{"compound": "hexagonal zinc telluride (ZnTe)", "space_group": "P6_422, No. 181", "system": "-1.2% biaxial strain in the (11-20) plane", "expt.": "unstrained ZnTe (F-43m): volume 28.22 Å³/atom (diffraction)", "method": "Stillinger-Weber (force field)", "remark": "doubtful: it relaxed to a cell whose proportions differ from the given one's by over 8%", "mean atomic volume [Å³/atom]": 26.9}
{"compound": "MgZn3Se4", "space_group": "P-43m", "system": "on the lattice of MgZn3Po4", "method": "TASK", "electron band mass [m_e]": 0.18}